rhombohedral Ga<sub>2</sub>TeSe (R3m, No. 160), isolated sheet, 3 layers; PBE (remark: doubtful); valence band maximum below the vacuum level: 4.46 eV
BaCO3 (Pnma), (001) surface, 4.4 Å film; HSE06@PBE; valence band maximum below the vacuum level: 5.87 eV
rhombohedral AlInAsSb (R3m, No. 160), (11-20) face, 8.7 Å film; PBE+D3; valence band maximum below the vacuum level: 4.78 eV
wurtzite aluminium nitride (P6<sub>3</sub>mc, No. 186), (11-20) face, 9.4 Å film; HSE06@PBE; valence band maximum below the vacuum level: 6.76 eV [experimental value: AlN (P63mc): ionisation energy 9.5 eV (air-exposed epitaxial film, unchanged after sputter and anneal, synchrotron ARUPS)]
1T-hafnium(IV) selenide (P-3m1, No. 164), isolated sheet, 3 layers; HSE06; valence band maximum below the vacuum level: 5.93 eV
β-gallium(II) selenide (P6<sub>3</sub>/mmc, No. 194), isolated sheet, 3 layers; LDA; valence band maximum below the vacuum level: 5.54 eV [experimental value: GaSe (phase not stated): ionisation energy 5.4 eV]
InGaSe3 (R3m), sheet, 1 layer; LDA (remark: doubtful); valence band maximum below the vacuum level: 6.23 eV
monoclinic Li<sub>4</sub>GeSiS<sub>6</sub> (Cm, No. 8), (010) face, 5.9 Å film; PBEsol; valence band maximum below the vacuum level: 5.75 eV
half-Heusler NiScSb, (110) face, 10.7 Å film; PBE0; valence band maximum below the vacuum level: 4.23 eV
GeSi2 (Imm2), (100) surface, 7.8 Å film, hydrogen-capped; PBE; valence band maximum below the vacuum level: 4.54 eV
rhombohedral InGaAsSb (R3m, No. 160), (11-20) face, 8.8 Å film; WC; valence band maximum below the vacuum level: 4.66 eV
orthorhombic SnPb<sub>4</sub>SeTe<sub>4</sub> (Imm2, No. 44), (100) face, 4.6 Å film; revPBE; valence band maximum below the vacuum level: 4.30 eV
SrZnNF (P4/nmm), (100) surface, 3.7 Å film; PBEsol; valence band maximum below the vacuum level: 3.10 eV
GeSi<sub>3</sub>H, isolated sheet, with F for the outermost H; PBE; valence band maximum below the vacuum level: 7.04 eV
monoclinic Ga<sub>2</sub>In<sub>2</sub>PAs<sub>3</sub> (Cm, No. 8), (010) face, 4.1 Å film; PW91; valence band maximum below the vacuum level: 5.24 eV
hexagonal gallium monosulfide, isolated sheet, 4 layers; r²SCAN+D3(BJ); valence band maximum below the vacuum level: 5.95 eV [experimental value: GaS (P63/mmc): ionisation energy 6.5 eV (ultraviolet photoemission in ultrahigh vacuum)]